DFT results

Within HSE06, the (110) surface of Fe5WSi4 (space group P4/mmm) (3.8 Å film) is found to have a magnetic moment per atom of 1.2 μB/atom.
Within HSE06, Ag substituting for Sc (15-fold site) in Sc5Ge3 (space group P63/mcm) (1 in 20) is found to have an electronic DOS in a window of about ±0.4 eV centered on the Fermi energy of 0.404 states/eV per atom.
A neutral C interstitial in rhombohedral Hf₄MoC₅ (space group No. 166) (pure-element reservoirs, 30-atom supercell) was studied in HSE06 (remark: doubtful: it includes the strain energy of another functional's geometry), where its E_form equals 4.2 eV.
A neutral B interstitial in tetragonal V₅B₂C (space group No. 140) (supercell of 32 atoms) was studied in LAK, where its electronic DOS in a window of about ±0.4 eV centered on the Fermi energy equals 0.347 states/eV per atom.
Within PET-OMAD-S+D3(BJ) (machine-learned potential), a neutral Y vacancy (next to 4 S and 2 Se) in YAgSSe (space group Cmm2) (32-atom cell, from the pure elements) is found to have an E_form of 7.7 eV.
Within PBEsol, Zn2SnAs3 (space group Cc) is found to have a calculated band gap E_g of 0.0 eV.
A neutral vacancy on the Hg sublattice in tetragonal Sn₂HgS₃ (space group No. 139) (supercell of 30 atoms) was studied in HSE06, where its electronic DOS in a window of about ±0.4 eV centered on the Fermi energy equals 0.194 states/eV per atom.
MgCu2O3 (space group Pmmn) was studied in PET-OMat-S (machine-learned potential), where its average volume per atom equals 10 Å³/atom. When MgCu2O3 (Pmmn) is measured, the volume is 9.94 Å³/atom (diffraction).
L12 TiPd₃ was studied in HSE12 (remark: doubtful: the average over energy may be far from the value at the Fermi level itself, and can even change the other way), where its electronic DOS in a window of about ±0.4 eV centered on the Fermi energy equals 0.241 states/eV per atom.
A (100) slab of tetragonal ordered In₀.₂Ga₀.₈Sb (space group No. 82) (19.6 Å slab) was studied in LDA, where its ionization potential equals 4.7 eV.
rhombohedral Rh₄Pd₃PtO₈ (space group No. 166) was studied in MACE-MPA-0 (machine-learned potential), where its formation energy per atom equals -0.6 eV per atom.
tetragonal PtCu₆Zn (space group No. 123) was studied in r2SCAN, where its electronic DOS in a window of about ±0.4 eV centered on the Fermi energy equals 0.279 states/eV per atom.